| Formula | Symmetry | System | Method | Remark | Result | measured |
|---|---|---|---|---|---|---|
| Sr2Pd2Bi3 (100) surface | C2/m | 5.3 Å film | PET-MAD-S 1.6 (machine-learned potential) | - | surface energy γ 0.47 J/m² | - |
| Ta4CoIr5Al6 | I-42m | - | PBEsol+DMFT | - | maximum PM-phase persistent d-shell moment 0.490 Bohr magnetons; maximum short-time (τ = 0) d-shell moment 1.514 Bohr magnetons; ratio of the quasiparticle effective mass to the band mass 1.148 | - |
| Rb2KAs | Cmcm | - | SG4 | - | near-Fermi-level density of states (DOS, window half-width ≈ 0.4 eV) 0.819 states/eV per atom | - |
| YRh2Sn | P6_3/mmc | point defect Rh_Y×, 32-atom cell | DFT (PBEsol) | - | near-Fermi-level density of states (DOS, window half-width ≈ 0.4 eV) 0.745 states/eV per atom | - |
| Cu2ZnI4 | P-42m | point defect V_Zn×, 28-atom cell | DFT (r2SCAN) | - | calculated widest band gap in the vicinity of the Fermi level 2.076 eV; calculated HOMO-LUMO gap 0.000 eV | Cu2ZnI4 (I-42m): band gap 3.1 eV (film, optical absorption) |
| AuSn4 (110) surface | I4_1/a | 8.8 Å film | BEEF-vdW | - | near-Fermi-level density of states (DOS, window half-width ≈ 0.2 eV) 0.452 states/eV per atom | - |
| CoPtO4 | I41md | Fe substituting for Co, 1 in 4 | DFT (r2SCAN) | - | unit cell dimension a 6.275 angstrom; lattice constant c 6.041 angstrom; average nearest-neighbor distance at the 6-coordinate dopant site 1.932 angstrom; relative change in mean atomic volume 2.062 % | - |
| ZrTiN2 | I41/amd | (001) surface, 6.6 Å film | SCAN+rVV10 | doubtful: it includes the strain energy of another functional's geometry | surface energy γ 1.70 J/m² | - |
| W2TiMoTe8 | P1 | point defect Bi_Mo, 1 in 4 | rVV10 | - | near-Fermi-level density of states (DOS, window half-width ≈ 0.4 eV) 0.502 states/eV per atom | - |
| BaSr2Bi2 | P-3m1 | - | DFT (PBEsol) | doubtful | m_e* 0.41 m_0 | - |
| rhombohedral KNbO3 | R3m | point defect Y_Nb, 1 in 7 | DFT-LDA | doubtful: it includes the strain energy of another functional's geometry | ΔE_sub 3.06 eV | - |
| 4H-ZnS | P6_3mc | point defect Br_S (site 1 of 2), 1 in 16 | DFT-LDA | - | calculated widest band gap in the vicinity of the Fermi level 1.947 eV; calculated HOMO-LUMO gap 0.000 eV | undoped ZnS (4H, P63mc): band gap 3.85 eV |
| In2Ga2AsSb3 | Amm2 | - | PET-MAD-S 1.6+D3(BJ) (machine-learned potential) | - | G_VRH 24.96 GPa; E_VRH 64.08 GPa; ν_H 0.284; H_V (empirical estimate) 3.768 GPa | - |
| WRh2 | P21/m | - | BEEF-vdW | - | near-Fermi-level density of states (DOS, window half-width ≈ 0.4 eV) 0.733 states/eV per atom | - |
| Zr2Ir3PtSi4 | C222 | point defect Hf_Zr, 1 in 6 | optB88-vdW | - | near-Fermi-level density of states (DOS, window half-width ≈ 0.4 eV) 0.384 states/eV per atom | - |
| Sn3Ge3Si2 | Pm | In substituting for Sn (next to 1 Ge, 1 Si and 2 Sn), 1 in 12 | DFT (r2SCAN) | - | unit cell dimension a 7.300 angstrom; cell parameter along the b axis 4.169 angstrom; lattice constant c 14.10 angstrom; average nearest-neighbor distance at the 4-coordinate dopant site 2.654 angstrom; relative change in mean atomic volume -0.333 % | - |
| Hf3Ti4N7 | I4mm | - | PET-OMat-S (machine-learned potential) | - | ΔH_f -1.78 eV per atom | - |
| Zr2Ta2MoC5 (010) surface | Imm2 | 4.5 Å film | DFT (PBEsol) | - | surface energy γ 1.78 J/m² | - |
| W3MoC2 | P2/m | point defect H_i×, 36-atom cell, from the pure elements | PET-OMat-S (machine-learned potential) | - | ΔE_f 0.49 eV | - |
| Nb6RuIn | Pm-3 | point defect Ir_Ru, 1 in 4 | hybrid DFT (HSE06) | - | ΔE_sub -0.86 eV | - |
| ZrTiTa2Si8 | C2 | point defect Nb_Ta, 1 in 6 | SG4 | doubtful: it includes the strain energy of another functional's geometry | ΔE_sub -0.41 eV | - |
| SrMgGe3 | Cmcm | (110) surface, 8.5 Å film | DFT (PBEsol) | - | surface energy γ 0.82 J/m² | - |
| UCrC2 | Pnma | point defect B_C (6-fold site), 1 in 16 | r2SCAN+rVV10 | - | near-Fermi-level density of states (DOS, window half-width ≈ 0.4 eV) 0.917 states/eV per atom | - |
| LaNiO6At | P312 | point defect O_i×, 27-atom cell, from the pure elements | DFT (r2SCAN) | - | ΔE_f 1.65 eV | - |
| FePSe | P2_1/c | point defect V_Fe×, 48-atom cell, from the pure elements | DFT (PBEsol) | - | ΔE_f 3.37 eV | - |
| Pd2Te3 | R-3c | (10-11) surface, 5.8 Å film | HISS | - | calculated band gap E_g 0.00 eV | - |
| SrLiTeF | P4/nmm | - | RS-DDH | - | calculated band gap E_g 3.90 eV | - |
| NpO2F2 | R-3m | 2D form, 3 layers | rVV10 | - | average nearest-neighbor distance 2.043 angstrom; separation of the outermost nuclei along the surface normal 13.53 angstrom; average layer spacing d_avg 4.990 angstrom | - |
| Ba6SbAsCl2Br4 | I4/mmm | - | PET-MAD-S 1.6 (machine-learned potential) | - | G_VRH 14.51 GPa; E_VRH 36.48 GPa; highest Γ-point phonon frequency of the simulation cell 139.8 cm-1; mixing energy relative to Ba3AsClBr2 and Ba3SbClBr2 in the P4/mmm structure -2.027 meV per atom; ν_H 0.257; longitudinal sound velocity v_l (polycrystalline) 3.330 km/s | - |
| MgC2 | P4_2/mnm | point defect Ge_Mg, 1 in 16 | DFT (r2SCAN) | - | calculated HOMO-LUMO gap 1.350 eV | - |
| Pd2In (001) surface | Pnma | 4.1 Å film | DFT (r2SCAN) | - | surface energy γ 1.35 J/m² | - |
| TaNb2Mo3 | Cmm2 | Zr substituting for Ta, 1 in 4 | DFT (r2SCAN) | - | ΔE_sub 0.73 eV | - |